AlB2P3 (P3m1, trigonal), -1.5% uniaxial strain along [0001] / DFT-r2SCAN (remark: without LO-TO splitting) / top zone-centre optical mode 782 1/cm
ScAgSe2 (scandium silver selenide) (P2/m, monoclinic) / PET-OMat-S (machine-learned potential) (remark: without LO-TO splitting) / top zone-centre optical mode 256 1/cm
Sn2Pb3Se2Te3 (R3m, rhombohedral), -0.8% uniaxial strain along [1-100] / DFT-r2SCAN (remark: without LO-TO splitting) / top zone-centre optical mode 142 1/cm
InGa3PSb2As (Pmm2, orthorhombic), -1% uniaxial strain along [001] / DFT-PBEsol (remark: doubtful: differences from other cells or methods may come from unequal k-meshes, smearings or other settings; without LO-TO splitting) / top zone-centre optical mode 306 1/cm
NbCoNiSi2 (niobium cobalt nickel silicide) (I-4m2, tetragonal) / HSE12 (remark: doubtful; without LO-TO splitting) / top zone-centre optical mode 556 1/cm
SnSiGe2 (Pm, monoclinic), +2% uniaxial strain along [010] / PET-OMAD-S (machine-learned potential) (remark: without LO-TO splitting) / top zone-centre optical mode 368 1/cm
YInSc2B2N6 (Cm) / PET-OMat-S (machine-learned potential) (remark: without LO-TO splitting) / top zone-centre optical mode 1343 1/cm
KCu2SbSe4 (I-42m, tetragonal) / DFT-HSE06 (remark: without LO-TO splitting) / top zone-centre optical mode 254 1/cm
Cu-Ni-Sn compound CuNiSn4 (P4/mmm, tetragonal) / DFT-HSE06 (remark: without LO-TO splitting) / top zone-centre optical mode 169 1/cm
Pt-Sn-Pb compound Pt6SnPb5 (R32, rhombohedral) / DFT-r2SCAN (remark: without LO-TO splitting) / top zone-centre optical mode 167 1/cm
purple plague (AuAl2) (Fm-3m), -0.5% biaxial strain in the (111) plane / HSEsol+SOC (remark: without LO-TO splitting) / top zone-centre optical mode 275 1/cm
BaBi2O4 (barium bismuth oxide) (C2/m, monoclinic), at 1.5 GPa / MACE-MPA-0+D3(BJ) (machine-learned potential) (remark: without LO-TO splitting) / top zone-centre optical mode 640 1/cm
Ti-Ta-Nb compound TiTaNb (I4mm, tetragonal) / PET-OMat-S (machine-learned potential) (remark: without LO-TO splitting) / top zone-centre optical mode 179 1/cm
Zr-Nb-Al-Ga compound Zr4Nb4Al3Ga (Amm2, orthorhombic) / PET-OMAD-S (machine-learned potential) (remark: without LO-TO splitting) / top zone-centre optical mode 335 1/cm
Ca-Pt-Li compound CaPtLi2 (P4/mmm, tetragonal) / DFT-PBEsol (remark: without LO-TO splitting) / top zone-centre optical mode 399 1/cm
Y-Co-Al compound YCoAl5 (P4/mmm, tetragonal), +2% uniaxial strain along [100] / DFT-r2SCAN (remark: without LO-TO splitting) / top zone-centre optical mode 399 1/cm
Ti-Pb compound Ti2Pb (Cmcm, orthorhombic) / DFT-PBEsol (remark: without LO-TO splitting) / top zone-centre optical mode 253 1/cm
AlGe2Sb (I-42d, tetragonal), -0.8% biaxial strain in the (001) plane / DFT-PBEsol (remark: without LO-TO splitting) / top zone-centre optical mode 369 1/cm
ScSb2Se2S2Br (C2/m, monoclinic), +2% uniaxial strain along [010] / HSE06+D3(BJ) (remark: without LO-TO splitting) / top zone-centre optical mode 302 1/cm
α-carbon monoxide (P213, cubic), at 1 GPa / PET-OMat-S+D3(BJ) (machine-learned potential) (remark: without LO-TO splitting) / top zone-centre optical mode 2140 1/cm [expt.: CO (P213) at ambient pressure: highest zone-centre phonon 2139 cm⁻¹ (Raman scattering)]
Ti-V-Pd compound Ti2V3Pd (R-3m, rhombohedral), on the lattice of Ti2V3Ni / DFT-r2SCAN (remark: without LO-TO splitting) / top zone-centre optical mode 419 1/cm
Co2Al3 (I4/mmm) / PET-OMat-S (machine-learned potential) (remark: without LO-TO splitting) / top zone-centre optical mode 395 1/cm
NbWSSe3 (P3m1, trigonal), at 2 GPa / GFN1-xTB (tight binding) (remark: without LO-TO splitting) / top zone-centre optical mode 407 1/cm
Ti2Sn3S7Se3 (P3m1, trigonal), +0.75% uniaxial strain along [11-20] / r2SCAN+D3(BJ) (remark: doubtful; without LO-TO splitting) / top zone-centre optical mode 370 1/cm